Simulation summary

Formula & Space group & System & Method & Remark & Result & experimental value \\
\hline
Cu2MgSnTe4 & I-42m & - & NEVPT2 & - & Co²⁺ ⁴A_2 → ⁴T_1(F) transition energy 0.721 eV; d–d excitation energy to the ⁴T_1(P) state of Co(II) 2.28 eV & - \\
cubic calcium metatantalate & - & - & r²SCAN+rVV10 & - & volume per atom 13.0 Å³ per atom & CaTa2O6 (Pnma): volume = 12.41 Å³/atom (diffraction) \\
orthorhombic Ba3PbTe4 & No. 47 & - & r²SCAN+rVV10 & - & net spin moment 0.00 μB/atom & - \\
cubic columbium (100) surface & No. 223 & - & DFT-r2SCAN & - & γ_surf 2.22 J/m2 & Nb (Im-3m): mean surface energy = 2.21 J/m² (at melting point, in vacuum, zero creep) \\
tetragonal Fe29InO40 & No. 82 & - & r²SCAN+U & - & D_calc 5.18 g/cm3; E_hull (compound itself excluded from the hull) 6 meV/atom & - \\
rhombohedral GaLa7O48Y24 & No. 148 & - & DFT-HSE06 & - & calculated band-gap energy 5.15 eV & - \\
tetragonal AgTe2Tm & - & - & DFT-r2SCAN & - & volume per atom 28.9 Å³ per atom & - \\
orthorhombic Te5Ti & No. 63 & - & r²SCAN+D3 & - & D_calc 5.97 g/cm3; E_hull (compound itself excluded from the hull) 9 meV/atom; electronic DOS g(EF) 0.11 per eV per atom & - \\
W16O & P-4m2 & no spin & DFT-r2SCAN & - & volume per atom 15.5 Å³ per atom & - \\
monoclinic O7Si2SrZr (110) surface & No. 14 & - & DFT-r2SCAN & - & γ_surf 1.23 J/m2 & - \\
hexagonal InLuO3 & No. 185 & - & r²SCAN+rVV10 & - & shear modulus μ 65 GPa; Young modulus 173 GPa & - \\
triclinic Cd8Hg7S8Se8W & No. 1 & - & r²SCAN+rVV10 & - & ΔHf -0.40 eV per atom & - \\
LaMnO3 & Pnma & (001) surface & DFT-r2SCAN & - & vacuum work function 4.15 eV & - \\
monoclinic Ba7Mo4N16Sr5 & No. 4 & Hf atom occupying a Mo lattice site (Hf_{Mo}) & the study of a defect (r²SCAN, against HSE06's band edges) & - & defect formation enthalpy at mid-gap EF under the growth conditions most favourable to the defect 2.11 eV & - \\
rhombohedral LiNbO6W & No. 146 & - & DFT-r2SCAN & - & ΔHf -2.57 eV per atom & - \\
orthorhombic Ag3Ga8Y3 (001) surface & No. 71 & - & DFT-PBEsol & - & vacuum work function 3.84 eV & - \\
orthorhombic Ni6TiW (010) surface & No. 25 & - & DFT-r2SCAN & on the TiNi3 side of (010), O next to Ti, H to Ni and Ti & Ea(H2O* dissociation, r2SCAN) 0.43 eV; H2O dissociation TS energy (r2SCAN) -0.511 eV & - \\
rhombohedral Cl6Li3Tl & No. 146 & - & DFT-r2SCAN & - & B0 28 GPa & - \\
tetragonal Cd4Zr3 & No. 139 & - & DFT-r2SCAN & - & ΔHf -0.14 eV per atom & - \\
orthorhombic Ge4Mo3Y2 & No. 62 & - & DFT-r2SCAN & - & shear modulus μ 92 GPa; Young modulus 229 GPa & - \\
monoclinic AsLa28Pd11 & No. 8 & - & DFT-r2SCAN & - & ΔHf -0.57 eV per atom & - \\
orthorhombic MgNZr3 & No. 31 & - & DFT-r2SCAN & - & volume per atom 18.8 Å³ per atom & - \\
hexagonal CGe3Tb5 (0001) surface & No. 193 & - & DFT-r2SCAN & - & vacuum work function 2.58 eV & - \\
orthorhombic Al7Fe5Th & No. 44 & - & DFT-r2SCAN & - & D_calc 6.00 g/cm3; E_hull (compound itself excluded from the hull) 2 meV/atom; crystal binding energy relative to isolated atoms 4.51 eV per atom; electronic DOS g(EF) 0.42 per eV per atom & - \\